First-principles data

At the DFT-HSE06 level, CsMo3O8 in P-3m1, No. 164 shows a computed smallest direct band-gap energy Eg,dir of 2.24 eV and a mass density of 3.77 g/cm³.
According to DFT-PBE, Bi3Br6Y5 in P31m, No. 157 has a computed smallest direct band-gap energy Eg,dir of 1.10 eV.
According to r2SCAN+rVV10, H2KO4P in I4cm, No. 108 has a computed smallest direct band-gap energy Eg,dir of 5.71 eV. Experiment gives H2KO4P (I-42d) a band gap of 7.0 eV (298 K).
At the DFT-HSE06 level, F6PbPd in R-3, No. 148 shows a computed smallest direct band-gap energy Eg,dir of 3.77 eV.
According to DFT-HSE06, AsBaLi in P63/mmc, No. 194 has a computed smallest direct band-gap energy Eg,dir of 1.55 eV and a mass density of 4.47 g/cm³.
According to r2SCAN+U, CaFe3O6 in R3, No. 146 has a computed smallest direct band-gap energy Eg,dir of 0.67 eV.
According to r2SCAN0, BaCl4Rb2 in I-42d, No. 122 has a computed smallest direct band-gap energy Eg,dir of 7.64 eV, a mass density of 3.42 g/cm³ and a signed distance to the hull of all other phases (positive above) of 8 meV per atom.
According to DFT-HSE06, F3O4PSn3 in R3, No. 146 has a computed smallest direct band-gap energy Eg,dir of 4.77 eV. In experiments on it, the optical gap is 4.31 eV (at room temperature, by diffuse reflectance, on a powder).
According to DFT-PBE, BeLi2Si in F-43m, No. 216 has a computed smallest direct band-gap energy Eg,dir of 1.02 eV.
At the DFT-PBE level, CsF6InZn in Imma, No. 74 shows a computed smallest direct band-gap energy Eg,dir of 3.17 eV.
According to r2SCAN+D4, CuS3Ta in Pnma, No. 62 has a computed smallest direct band-gap energy Eg,dir of 0.45 eV. Experimentally, it has a band gap of 1.24 eV (photoluminescence).
At the DFT-HSE06 level, BaBiNa in F-43m, No. 216 shows a computed smallest direct band-gap energy Eg,dir of 1.59 eV.
At the HSEsol level, Ge3S5Se in Cc, No. 9 shows a computed smallest direct band-gap energy Eg,dir of 3.15 eV, a mass density of 3.20 g/cm³ and a signed distance to the hull of all other phases (positive above) of 4 meV per atom.
At the DFT-HSE06 level, AsCa2I in R-3m, No. 166 shows a computed smallest direct band-gap energy Eg,dir of 2.56 eV.
According to DFT-r2SCAN, Gd2OCl4 in P21/m has a computed smallest direct band-gap energy Eg,dir of 3.45 eV.
At the DFT-HSE06 level, Ca3HgO6Pb in R-3c, No. 167 shows a computed smallest direct band-gap energy Eg,dir of 2.60 eV.
According to DFT-PBE, KScSe2 in R-3m, No. 166 has a computed smallest direct band-gap energy Eg,dir of 1.97 eV.
At the DFT-r2SCAN level, NiO6Sb2 in P42/mnm, No. 136 shows a computed smallest direct band-gap energy Eg,dir of 1.22 eV. When NiO6Sb2 (tetragonal trirutile, P42/mnm) is measured, the band gap is 3.2 eV (powder, nanostructure, UV-vis absorption).
According to DFT-HSE06, CdF3Tl in P3m1, No. 156 has a computed smallest direct band-gap energy Eg,dir of 4.55 eV.
At the DFT-HSE06 level, Ba2MgCl6 in I4/m shows a computed smallest direct band-gap energy Eg,dir of 5.71 eV.
According to DFT-HSE06, Br4CsNbO in C2, No. 5 has a computed smallest direct band-gap energy Eg,dir of 2.88 eV.
According to DFT-HSE06, AuLaO2 in Pnnm, No. 58 has a computed smallest direct band-gap energy Eg,dir of 3.30 eV.
At the DFT-HSE06 level, F2N3P2Rb in P31m, No. 157 shows a computed smallest direct band-gap energy Eg,dir of 6.89 eV.
At the DFT-r2SCAN level, Cu4F18Mn5 in C2, No. 5 shows a computed smallest direct band-gap energy Eg,dir of 0.11 eV.